Simulation summary

In₆Ga₂Te₃Se₅ (space group Pm, no. 6), biaxially strained by +2% in the (001) plane by r2SCAN+D3(BJ) -> energy difference ΔE with respect to the unstrained lattice 5.781 meV/atom, mean in-plane stress (negative in compression) 1.488 GPa
Ta₂TiC₃ (space group Immm, no. 71), biaxially strained by -1.5% in the (010) plane by revPBE -> DOS near EF (about ±0.2 eV) 0.298 states/eV per atom
Pb₂SnTiO₆ (space group P4mm, no. 99), biaxially strained by -1.5% in the (001) plane by PBE -> atomic volume 14.3 A^3/atom
Cd2SSe (space group R3m), R3m order with 38% unlike pairs by Stillinger-Weber (force field) -> atomic volume 26.2 A^3/atom
Ni2OSI2 (space group Pmm2), +1.2% shear strain between [010] and [001] by LDA -> DOS near EF (about ±0.2 eV) 0.547 states/eV per atom
akimotoite (MgSiO₃) (space group R-3, no. 148) by PBEsol -> relative total energy (C2/m phase taken as zero) -139.8 meV/atom
YCuTe₂ (space group P3m1, no. 156), biaxially strained by +2.4% in the (10-10) plane by PET-MAD-S 1.6+D3(BJ) (machine-learned potential) -> atomic volume 28.3 A^3/atom
ZrSi5C6 (space group P3m1) by GFN1-xTB (tight binding) -> elastic constant C44 -53.69 GPa
cubic perovskite MgTiO₃ by PBEsol -> atomic volume 11.0 A^3/atom; vs experiment: MgTiO3 (R-3): volume 10.25 Å³/atom (diffraction)
GeSb2SeTe3, sheet by HSE06 (remark: doubtful) -> valence band maximum below the vacuum level 6.18 eV
AlH3 (space group R-3c), -2.25% biaxial strain in the (10-10) plane, other dimensions held by PBEsol -> average nearest-neighbor distance 1.711 Å, shortest bond length from Al to its first coordination sphere 1.708 Å, distance from Al to its farthest first-shell neighbor 1.721 Å
LiAlNb₂O₆ (space group Pmm2, no. 25) by PBEsol -> enthalpy of formation -2.45 eV atom⁻¹